Calculated properties

[AM05] tetragonal WB: bulk modulus = 368 GPa; vs expt.: bulk modulus 381 GPa (powder, radial X-ray diffraction in a diamond anvil cell to 36 GPa)
[HSE06+D3] LaPO4 in P21/c: bulk modulus = 122 GPa; vs expt.: bulk modulus 117 GPa (polycrystal)
[AM05] rock-salt CaTe: bulk modulus = 38 GPa; vs expt.: bulk modulus 42 GPa (NaCl type, mean cation polyhedral modulus, equals crystal's by symmetry)
[r2SCAN+D4] IrAs3 in Im-3: bulk modulus = 148 GPa; vs expt.: bulk modulus 150 GPa (skutterudite)
[PET-OMAD, Reuss's bound at 300 K, on a structure that the potential relaxed and DFT didn't] chalcopyrite GaCuSe2: bulk modulus = 64 GPa; vs expt.: bulk modulus 71 GPa (chalcopyrite)
[r2SCANh] Al2ZnO4 spinel in Fd-3m, No. 227: bulk modulus = 218 GPa; vs expt.: bulk modulus 202 GPa (normal spinel, powder)
[revPBE+D3] 312 MAX phase Ti3GeC2: bulk modulus = 197 GPa; vs expt.: bulk modulus 179 GPa (anvil cell compression)
[HSE06+D3] spinel Sn3N4 in Fd-3m, No. 227: bulk modulus = 210 GPa; vs expt.: bulk modulus 149 GPa (γ, spinel, equation of state)
[AM05] sillenite-type Bi12GeO20: bulk modulus = 54 GPa; vs expt.: bulk modulus 63 GPa (powder, synchrotron X-ray diffraction under pressure)
[r2SCAN+D3] α-Ti in P63/mmc, No. 194: bulk modulus = 122 GPa; vs expt.: bulk modulus 105.1 GPa (α (hcp))
[r2SCAN+D3] cubic Lu2O3: bulk modulus = 166 GPa; vs expt.: bulk modulus 161 GPa (powder, sonic resonance)
[optB86b-vdW] diaspore (AlO(OH)) in Pnma: bulk modulus = 154 GPa; vs expt.: bulk modulus 145.3 GPa (ultrasonics by Haussühl)
[PBE0] zinc-blende BN: bulk modulus = 404 GPa; vs expt.: bulk modulus 382 GPa (zincblende, angle-dispersive XRD)
[HSE] HfPbO3 in Pbam, No. 55: bulk modulus = 128 GPa; vs expt.: bulk modulus 142 GPa (orthorhombic perovskite)
[PET-OMat, Reuss's bound at 300 K, on a structure that the potential relaxed and DFT didn't] PdCoO2 delafossite: bulk modulus = 162 GPa; vs expt.: bulk modulus 224 GPa (3-layer polytype, powder, high-pressure XRD to 10 GPa)
[HSE06, Reuss's bound, as under hydrostatic pressure] aragonite-type SrCO3: bulk modulus = 58 GPa; vs expt.: bulk modulus 58 GPa (strontianite, isothermal, pressure derivative assumed 4, DAC compression)
[r²SCAN] diopside (CaMgSi2O6) in C2/c: bulk modulus = 117 GPa; vs expt.: bulk modulus 114 GPa (diopside, 298 K, isothermal)
[PBE0] CoP3 in Im-3: bulk modulus = 161 GPa; vs expt.: bulk modulus 152 GPa (skutterudite)
[LAK] ScF3 in Pm-3m, No. 221: bulk modulus = 101 GPa; vs expt.: bulk modulus 60 GPa (powder, high-pressure diffraction in silicone oil)
[revTPSS] YAB (YAl3(BO3)4) in R32: bulk modulus = 194 GPa
[BLYP] Mn2BiO5 in Pbam, No. 55: bulk modulus = 119 GPa; vs expt.: bulk modulus 138 GPa (synchrotron powder XRD in diamond anvil cell)
[PBEsol, Reuss's bound at 300 K, on the crystal relaxed again in that] half-Heusler SnNiTi in F-43m, No. 216: bulk modulus = 134 GPa; vs expt.: bulk modulus 124.9 GPa
[optB88-vdW, Reuss's bound, as under hydrostatic pressure] sylvanite AuAgTe4: bulk modulus = 34 GPa; vs expt.: bulk modulus 41.1 GPa (low-pressure monoclinic P2/c, single crystal, 300 K, high-pressure XRD)
[r2SCAN0] cubic BAs: bulk modulus = 151 GPa; vs expt.: bulk modulus 148 GPa (zinc blende)